Computed values

YFe₂B₂ (#139) by PET-OMat-S (machine-learned potential) → E_form -0.44 eV per atom
L10 PdPt (#123) by r2SCAN meta-GGA → average DOS within approximately ±0.2 eV of the Fermi level 1.750 states/eV per atom, mean magnitude of the group velocity on the Fermi surface 3.458 10⁵ m/s, G_Hill 58.56 GPa, E_VRH 162.0 GPa, elastic stiffness c11 337.5 GPa, elastic stiffness c12 159.6 GPa
CsTiICl2 (P4/mmm), -0.75% uniaxial strain along [100] by DFT (PBE) → average DOS within approximately ±0.2 eV of the Fermi level 0.712 states/eV per atom, spin polarization P close to the Fermi level 100 %, largest on-site spin moment 1.462 Bohr magnetons
TiMoN₂ (#164) by DFT (PBEsol) → V/N 9.6 Å³/atom
MgCd₃S₂Se₂ (#156) by PET-MAD-S 1.6 (machine-learned potential) → elastic stiffness c44 14.71 GPa, Poisson's ratio ν_H in the Hill approximation 0.359, isotropic aggregate V_P 4.069 km s⁻¹, polycrystalline shear wave velocity 1.910 km s⁻¹, θ_D from the mean sound velocity 215.1 K
La2ScGaO6 (Fm-3m) by MACE-MPA-0 (machine-learned potential) → E_form -3.15 eV per atom
CdZnS₂ (#115) by GW (G0W0@PBEsol) → calculated bandgap energy 2.36 eV
TiGe₃ (#223) by PET-OMat-S (machine-learned potential) → softest optical mode frequency at q = 0 (negative if unstable) 27.11 cm⁻¹
Y2Sc3N5 (R-3m), -1.5% biaxial strain in the (0001) plane by DFT (PBE) → E_strained − E_unstrained 7.779 meV atom⁻¹, ⟨σ_∥⟩ (tension positive) -6.479 GPa
Co₂Ni₆Si₃Ge (#156), P = 5 GPa by PET-OMat-S (machine-learned potential) → V/N 10.8 Å³/atom
Ni₄AgCuSn₂ (#166), +2.25% axial strain in the [0001] direction by DFT (PBEsol) → mean lateral strain ε_lat -0.605 %
In4Ga3AlN8 (P3m1), -0.5% biaxial strain in the (11-20) plane by GFN1-xTB (tight binding) → E_strained − E_unstrained 0.368 meV atom⁻¹, ⟨σ_∥⟩ (tension positive) -0.791 GPa
NiAl₂ (#139) by DFT (PBE) → average DOS within approximately ±0.2 eV of the Fermi level 0.271 states/eV per atom, mean magnitude of the group velocity on the Fermi surface 7.828 10⁵ m/s
WC-type HfS by DFT-LDA → V/N 16.3 Å³/atom
rutile TiO₂ (#136) by DFT (PBEsol) → ρ 4.276 g/cm3, mean distance to the closest neighbouring atom 1.943 Å, a-axis lattice constant 4.593 Å, unit cell dimension c 2.940 Å, Ti-site bond length averaged over the 6 nearest neighbours 1.954 Å; vs lab value: density = 4.2 g/cm³ (rutile, 293 K), a = 4.58 Å (rutile)
CoPd (#166) by r2SCAN meta-GGA → average DOS within approximately ±0.2 eV of the Fermi level 1.030 states/eV per atom, mean magnitude of the group velocity on the Fermi surface 3.837 10⁵ m/s, spin polarization P close to the Fermi level -75.28 %, largest on-site spin moment 2.087 Bohr magnetons; vs lab value: CoPd (alloy, Fm-3m): ordered moment = 2 μB (for Co, neutron diffuse scattering)
WMo₂S₆ (#8), -1.5% axial strain in the [010] direction by PBE+D3(BJ) → E_strained − E_unstrained 2.940 meV atom⁻¹, σ_uniaxial (tensile > 0) -3.561 GPa
YLuO₃ (#156), +3.6% equibiaxial strain in (0001), other strain components zero by DFT (PBE) (remark: without LO-TO splitting) → highest optical phonon frequency at Γ 476 cm⁻¹
B2 CoGa (#221) by WC → E_form -0.31 eV per atom; vs lab value: formation enthalpy = -71 kJ/mol (B2)
Cs2SnBrClI4 (I4mm), -1.5% biaxial strain in the (001) plane by r2SCAN meta-GGA → E_strained − E_unstrained 1.176 meV atom⁻¹, ⟨σ_∥⟩ (tension positive) -0.281 GPa
MgMnNi₂Cu₂ (#36) by DFT (PBE) → total magnetic moment per atom 0.75 μ_B/atom
KLaHfTiO₆ (#216) by PET-OMAD-S (machine-learned potential) → V/N 12.7 Å³/atom
GeSi₂ (#44) by DFT (PBEsol) → first-shell Si bond distance (max.) 2.408 Å
Fe₆Co₅Ni (#65), +2% equibiaxial strain in (100), other strain components zero by DFT (PBE) → total magnetic moment per atom 2.20 μ_B/atom